{"compound": "C4SiTl4", "space_group": "#186", "method": "TASK", "density of electronic states g(E) within roughly 0.4 eV on either side of the Fermi level [states/eV per atom]": 0.157}
{"compound": "BaBiO6Pt", "space_group": "#162", "method": "TM", "remark": "doubtful: the average over energy may be far from the value at the Fermi level itself, and can even change the other way", "density of electronic states g(E) within roughly 0.4 eV on either side of the Fermi level [states/eV per atom]": 0.333}
{"compound": "Y2Ru2O7 (yttrium ruthenate)", "space_group": "#227", "system": "-3% biaxial strain in (001), no Poisson relaxation", "measured": "unstrained Y2Ru2O7 (cubic pyrochlore, Fd-3m): ordered moment 1.36 μB (for Ru, neutron powder diffraction)", "method": "optPBE-vdW", "density of electronic states g(E) within roughly 0.4 eV on either side of the Fermi level [states/eV per atom]": 0.694, "spin polarization near E_F [%]": -12.96, "largest atomic spin magnetic moment [μ_B]": 0.305}
{"compound": "Mo9TiZr2", "space_group": "#71", "method": "DFT (r2SCAN)", "density of electronic states g(E) within roughly 0.4 eV on either side of the Fermi level [states/eV per atom]": 0.656}
{"compound": "Au2Co2O6Te", "space_group": "#12", "system": "(010) plane strained biaxially by +4.5%", "method": "optB86b-vdW+SOC", "density of electronic states g(E) within roughly 0.4 eV on either side of the Fermi level [states/eV per atom]": 0.567, "largest atomic spin magnetic moment [μ_B]": 2.530, "magnitude of the largest atomic orbital magnetic moment [μ_B]": 0.212}
{"compound": "Se4Te2V3", "space_group": "#156", "system": "nonmagnetic calculation", "method": "r²SCAN+D3(BJ)", "density of electronic states g(E) within roughly 0.4 eV on either side of the Fermi level [states/eV per atom]": 0.841}
{"compound": "In2Ga2ZnCuO8", "space_group": "Pm", "system": "+1% uniaxial strain along [010]", "method": "DFT (PBEsol)", "density of electronic states g(E) within roughly 0.4 eV on either side of the Fermi level [states/eV per atom]": 0.161, "spin polarization near E_F [%]": -81.27, "largest atomic spin magnetic moment [μ_B]": 0.610, "strain-induced change in total energy [meV atom⁻¹]": 0.281, "applied uniaxial stress (σ > 0 for tension) [GPa]": 1.068}
{"compound": "MnSe8Ti4", "space_group": "#166", "method": "TASK", "density of electronic states g(E) within roughly 0.4 eV on either side of the Fermi level [states/eV per atom]": 0.350, "spin polarization near E_F [%]": 76.27, "largest atomic spin magnetic moment [μ_B]": 4.414}
{"compound": "TaTiPt10", "space_group": "Pmmm", "method": "WC", "density of electronic states g(E) within roughly 0.4 eV on either side of the Fermi level [states/eV per atom]": 0.752}
{"compound": "Al6Cu3PtRu2", "space_group": "#123", "method": "hybrid DFT (HSE06)", "density of electronic states g(E) within roughly 0.4 eV on either side of the Fermi level [states/eV per atom]": 0.219}
{"compound": "Mg3Pb4S7", "space_group": "#166", "system": "at 6 GPa", "method": "MGGAC", "density of electronic states g(E) within roughly 0.4 eV on either side of the Fermi level [states/eV per atom]": 0.047}
{"compound": "Se8Sn2TiW", "space_group": "#12", "system": "lattice fixed to that of WTiSn2S8", "method": "WC", "density of electronic states g(E) within roughly 0.4 eV on either side of the Fermi level [states/eV per atom]": 0.463}
{"compound": "Bi2GeZr6", "space_group": "#174", "method": "DFT (r2SCAN)", "density of electronic states g(E) within roughly 0.4 eV on either side of the Fermi level [states/eV per atom]": 0.628, "E_rel (reference: P-62m ordering, 50% unlike pairs) [meV atom⁻¹]": 102.3}
{"compound": "Au2Zr", "space_group": "#65", "method": "AM05+SOC", "density of electronic states g(E) within roughly 0.4 eV on either side of the Fermi level [states/eV per atom]": 0.577}
{"compound": "CrNi9Sc2", "space_group": "#123", "method": "DFT (r2SCAN)", "density of electronic states g(E) within roughly 0.4 eV on either side of the Fermi level [states/eV per atom]": 0.863, "spin polarization near E_F [%]": 51.84, "largest atomic spin magnetic moment [μ_B]": 2.559}
{"compound": "B7N5P2", "space_group": "#160", "system": "(11-20) plane strained biaxially by +0.75%", "method": "DFT (r2SCAN)", "density of electronic states g(E) within roughly 0.4 eV on either side of the Fermi level [states/eV per atom]": 0.049, "strain-induced change in total energy [meV atom⁻¹]": 1.580, "average in-plane stress (tensile positive) [GPa]": 5.104}
{"compound": "SrRh2SiGe", "space_group": "Cm", "method": "SG4", "density of electronic states g(E) within roughly 0.4 eV on either side of the Fermi level [states/eV per atom]": 0.355}
{"compound": "C3Ti3Zr", "space_group": "#63", "system": "lattice fixed to that of Ti3VC3", "method": "HISS", "density of electronic states g(E) within roughly 0.4 eV on either side of the Fermi level [states/eV per atom]": 0.268}
{"compound": "Fe (elemental iron)", "space_group": "#225", "system": "moments aligned ↑↑↓↓", "measured": "Fe (γ, Fm-3m): ordered moment 0.7 μB (for Fe, neutron diffraction)", "method": "AM05", "density of electronic states g(E) within roughly 0.4 eV on either side of the Fermi level [states/eV per atom]": 1.379, "largest atomic spin magnetic moment [μ_B]": 1.218}
{"compound": "Al2Ca2MgTl4", "space_group": "#2", "system": "ordered P-1 structure with 67% unlike-atom pairs", "method": "DFT (PBEsol)", "density of electronic states g(E) within roughly 0.4 eV on either side of the Fermi level [states/eV per atom]": 0.406, "ΔE relative to the C2/m configuration [meV atom⁻¹]": 13.75}
{"compound": "MnF3 (manganese trifluoride)", "space_group": "#221", "system": "nonmagnetic calculation", "method": "WC", "density of electronic states g(E) within roughly 0.4 eV on either side of the Fermi level [states/eV per atom]": 1.368}
{"compound": "CoIrZr2", "space_group": "#166", "system": "[110], [001] shear strain component = +1.5%", "method": "BEEF-vdW", "density of electronic states g(E) within roughly 0.4 eV on either side of the Fermi level [states/eV per atom]": 0.719, "largest atomic spin magnetic moment [μ_B]": 1.209}
{"compound": "Al3Cd3Ir2Rh4", "space_group": "#47", "method": "r²SCAN+SOC", "density of electronic states g(E) within roughly 0.4 eV on either side of the Fermi level [states/eV per atom]": 0.374}
{"compound": "Co5IrNi", "space_group": "#65", "method": "DFT (PBEsol)", "density of electronic states g(E) within roughly 0.4 eV on either side of the Fermi level [states/eV per atom]": 1.259, "spin polarization near E_F [%]": -35.17, "largest atomic spin magnetic moment [μ_B]": 1.687}
{"compound": "TaNb2Si6", "space_group": "I212121", "system": "I212121 order with 33% unlike pairs", "method": "MVS", "density of electronic states g(E) within roughly 0.4 eV on either side of the Fermi level [states/eV per atom]": 0.277}
{"compound": "Fe6Ge4Si2Zr", "space_group": "#191", "method": "HSE12s", "remark": "doubtful: this method may have relaxed the cell to another structure than the given one", "density of electronic states g(E) within roughly 0.4 eV on either side of the Fermi level [states/eV per atom]": 0.248, "largest atomic spin magnetic moment [μ_B]": 3.252}
{"compound": "CrMo2N5W2", "space_group": "#156", "method": "DFT (LDA)", "density of electronic states g(E) within roughly 0.4 eV on either side of the Fermi level [states/eV per atom]": 0.648}
{"compound": "Ti5SSe8Te", "space_group": "P3m1", "method": "rev-vdW-DF2", "density of electronic states g(E) within roughly 0.4 eV on either side of the Fermi level [states/eV per atom]": 0.422}
{"compound": "Co6GeMn5", "space_group": "#71", "system": "-1% [001] uniaxial strain", "method": "DFT (r2SCAN)", "density of electronic states g(E) within roughly 0.4 eV on either side of the Fermi level [states/eV per atom]": 0.625, "spin polarization near E_F [%]": 63.02, "largest atomic spin magnetic moment [μ_B]": 3.133, "strain-induced change in total energy [meV atom⁻¹]": 1.168, "applied uniaxial stress (σ > 0 for tension) [GPa]": -3.269}
{"compound": "BaCaFeO6Sr", "space_group": "#131", "method": "DFT (r2SCAN)", "density of electronic states g(E) within roughly 0.4 eV on either side of the Fermi level [states/eV per atom]": 0.361, "spin polarization near E_F [%]": -87.37, "largest atomic spin magnetic moment [μ_B]": 2.399, "ΔE relative to the F-43m configuration [meV atom⁻¹]": -2.027}
{"compound": "HoPo (holmium polonide)", "space_group": "#139", "system": "+3% biaxial strain in (001), no Poisson relaxation", "method": "DFT (LDA)", "density of electronic states g(E) within roughly 0.4 eV on either side of the Fermi level [states/eV per atom]": 5.044, "largest atomic spin magnetic moment [μ_B]": 3.296}
{"compound": "AuCuNNi2", "space_group": "#123", "method": "DFT (PBEsol)", "density of electronic states g(E) within roughly 0.4 eV on either side of the Fermi level [states/eV per atom]": 0.588}